Simulation summary

hybrid DFT (HSE06) predicts that AcCuSeO6 (No. 149) has a density of 6.678 g/cm³, a mean distance to the nearest neighbour of 1.887 Å, a lattice constant a of 5.010 Å, a lattice constant c of 5.324 Å and a mean distance from the Se site to its 6 nearest neighbours of 1.787 Å.

hybrid DFT (HSE06) predicts that ZrNi2As2 (I4/mmm) has a volume of 15 Å³ per atom.

DFT-LDA predicts that TiNi4Au (No. 216) has a formation energy of -0.4 eV per atom.

DFT (PBEsol) predicts that La3O4Br (No. 123) (remark: without LO-TO splitting) has a highest zone-center phonon frequency of 517 cm⁻¹.

Experimentally, unstrained SiC (2H, P63mc) has a band gap of 3.3 eV (indirect). hybrid DFT (HSE06) gives 2H-SiC (P63mc) (+0.8% uniaxial strain along [1-100]) a calculated band gap of 3.2 eV.

rev-vdW-DF2 gives Sc6Sn2SiTe3 (C2/m) (remark: doubtful: it includes the strain energy of another functional's geometry) an energy of mixing from Sc2SiTe and Sc2SnTe in the R-3m structure of 6.801 meV/atom.

hybrid DFT (HSE06) gives Cs2V2Br5Cl (Amm2) (remark: not the ground state) a density of 4.020 g/cm³, a mean distance to the nearest neighbour of 2.841 Å, a lattice constant a of 6.504 Å, a lattice constant b of 7.674 Å, a lattice constant c of 13.28 Å and a mean distance from the Cs site to its 12 nearest neighbours of 3.930 Å.

PET-MAD-S 1.6 (machine-learned potential) predicts that Ba3Lu2O6 (No. 139) has a bulk modulus of 90 GPa.

DFT (PBEsol) gives lithium orthotantalate (No. 12) ((001) biaxial strain, ε = +2%) (remark: without LO-TO splitting) a highest zone-center phonon frequency of 745 cm⁻¹.

hybrid DFT (HSE06) predicts that Cd2ZnTe3 (P3m1) (+1% biaxial strain in the (0001) plane) has a lowest optical phonon at the zone centre (negative if imaginary) of 29.53 cm⁻¹.

MACE-MPA-0 (machine-learned potential) predicts that Zr2VFe3 (No. 166) (P = 4 GPa) has a volume of 15 Å³ per atom.

As measured, unstrained GaN (P63mc) has a volume of 11.52 Å³/atom (diffraction). WC predicts that hexagonal gallium nitride ((10-10) biaxial strain, ε = +3%) has a volume of 12 Å³ per atom.